Computed values

Task: estimate the DFT (r2SCAN) result for NbTaCo [Imma, No. 74] (on the lattice of NbTaV).
Answer: magnetic moment per atom 0.5 Bohr magnetons per atom

Task: estimate the DFT-LDA result for CsLiZnSe2 [I-4m2].
Answer: volume 24 Å3/atom

Q: What does TM give for Sr₄BrCl₇ [Pm, No. 6]?
A: The volume is 30 Å3/atom.

Task: estimate the HSE12 result for CuAg2SbTe4 [Cmmm] (remark: doubtful: the cell and its end members may not have kept one structure).
Answer: energy relative to the composition-weighted average of Ag₃SbTe₄ and Cu₃SbTe₄ in their C2/m forms 18.57 meV atom⁻¹

Task: estimate the hybrid DFT (HSE06) result for RbMnSe₂ [I4̄m2, No. 119].
Answer: enthalpy of formation -0.9 eV per atom

Task: estimate the vdW-DF2 result for magnesium metatitanate (MgTiO₃) [Cmc2₁, No. 36].
Answer: enthalpy of formation -3.3 eV per atom
When MgTiO3 (R-3) is measured, the formation enthalpy is -1572 kJ/mol, or -3.258 eV/atom (powder, 298 K, quoted from thermochemical tables).

Q: What does DFT-LDA give for NbRh₂Hg [I4/mmm, No. 139]?
A: The calculated bandgap energy is 0.0 eV.

Q: What does vdW-DF3-opt2 give for Zr₄CuRh [P4/mmm, No. 123]?
A: The D(E) averaged from about 0.4 eV below to about 0.4 eV above EF is 0.800 states/eV per atom.

Task: estimate the DFT (PBEsol) result for KSrMgIn [F4̄3m, No. 216] (remark: without LO-TO splitting).
Answer: highest optical phonon frequency at Γ 150 cm-1

Task: estimate the optB88-vdW result for HgP₂ [Pna2₁, No. 33] (+0.75% uniaxial strain along [001]).
Answer: energy difference ΔE with respect to the unstrained lattice 0.237 meV atom⁻¹ and uniaxial normal stress (compression negative) 0.437 GPa

Task: estimate the DFT-LDA result for Ca₂SnGeCl₈ [P1̄, No. 2].
Answer: volume 25 Å3/atom

Task: estimate the rev-vdW-DF2 result for Ti₃Mo₃Au₂ [R32, No. 155].
Answer: D(E) averaged from about 0.2 eV below to about 0.2 eV above EF 1.025 states/eV per atom

Task: estimate the MS-B86bl result for hafnium germanate (HfGeO₄) [Cmmm, No. 65] (at 20 GPa).
Answer: calculated bandgap energy 2.3 eV

Task: estimate the r²SCAN+rVV10 result for Mn4CN [Fdd2].
Answer: volume 10 Å3/atom

Task: estimate the DFT-LDA result for RbKZn₂As₂ [P3̄m1, No. 164].
Answer: enthalpy of formation -0.4 eV per atom

Task: estimate the DFT (r2SCAN) result for NbIr2Al [Fm-3m].
Answer: enthalpy of formation -0.6 eV per atom

Task: estimate the DFT (PBEsol) result for Ag₂PbGeCl₆ [R3, No. 146].
Answer: elastic stiffness constant C33 26.32 GPa, elastic stiffness constant C44 5.05 GPa, VRH Poisson's ratio 0.420, longitudinal sound velocity vl (polycrystalline) 2.508 km s⁻¹, speed of sound (shear waves, polycrystal) 0.931 km s⁻¹ and θD^el 106.5 K

Q: What does DFT (r2SCAN) give for Sr3CdIn6O12Te [R3m]?
A: The mean high-frequency relative permittivity is 3.467 and the directionally averaged long-wavelength refractive index is 1.862.

Q: What does hybrid DFT (HSE06) give for MgSnTe₂ [R3̄m, No. 166] (remark: doubtful)?
A: The calculated lowest direct band-gap energy E_dir is 1.170 eV.

Task: estimate the DFT (r2SCAN) result for Ni5AuPd2 [Cmmm].
Answer: volume 13 Å3/atom

Q: What does hybrid DFT (HSE06) give for Cs₂PbF₆ [P3̄m1, No. 164] (at 4.5 GPa)?
A: The volume is 18 Å3/atom.

Task: estimate the r²SCAN-L result for AgGaSO5 [C2/c] (on the lattice of AgInSO5).
Answer: calculated bandgap energy 1.4 eV

Q: What does vdW-DF-cx give for In6N2P2SbAs [P1] (remark: doubtful: it includes the strain energy of another functional's geometry)?
A: The enthalpy of formation is 0.0 eV per atom.

Task: estimate the G0W0+BSE result for Sr₂CaO₃ [P3̄m1, No. 164] (-0.5% biaxial strain in the (0001) plane).
Answer: 589 nm refractive index with excitonic contributions included 1.959

Q: What does hybrid DFT (HSE06) give for Ge₄S₂SeTe [R3m, No. 160] (remark: doubtful: the cell's symmetry or starting geometry may have kept it from a lower structure)?
A: The calculated lowest direct band-gap energy E_dir is 0.236 eV.

Task: estimate the DFT (PBEsol) result for CuInSn [F-43m] (remark: without LO-TO splitting).
Answer: highest optical phonon frequency at Γ 151 cm-1

Q: What does PET-OMAD-S (machine-learned potential) give for ZrPd₂Cd [Fm3̄m, No. 225]?
A: The G_Hill is 37.37 GPa, the polycrystalline Young's modulus (Hill) is 103.2 GPa, the elastic stiffness constant C11 is 163.1 GPa, the elastic stiffness constant C12 is 135.8 GPa, the elastic stiffness constant C44 is 71.27 GPa and the VRH Poisson's ratio is 0.381.

Task: estimate the DFT (PBEsol) result for SrYSi [P4/nmm].
Answer: elastic stiffness constant C33 66.49 GPa, elastic stiffness constant C44 17.86 GPa, intraband plasma frequency ωp (isotropic average) 2.543 eV, in-plane Drude plasma frequency 2.654 eV, Drude plasma frequency for light polarized along c 2.308 eV and bulk resistivity × MFP, directional mean 20.59 10⁻¹⁶ Ω m²

Q: What does PET-OMat-S (machine-learned potential) give for Ge₅SSe₂Te₂ [R3m, No. 160] (+1% biaxial strain in the (0001) plane)?
A: The volume is 25 Å3/atom.

Q: What does DFT (PBEsol) give for ReO3-type tungstic oxide (+3.6% biaxial strain in the (111) plane, other dimensions held)?
A: The energy difference ΔE with respect to the unstrained lattice is 54.12 meV atom⁻¹ and the ⟨σ∥⟩ (tension positive) is 16.61 GPa.

Q: What does TM give for La3Zn2Ga [P4/mmm]?
A: The D(E) averaged from about 0.2 eV below to about 0.2 eV above EF is 1.100 states/eV per atom.

Q: What does PBEsol+DMFT give for TaRh₂Cu [Fm3̄m, No. 225]?
A: The max. long-lived d moment (PM state) is 0.017 μ_B, the largest instantaneous d-shell moment m_inst is 1.214 μ_B and the quasiparticle mass renormalisation is 1.056.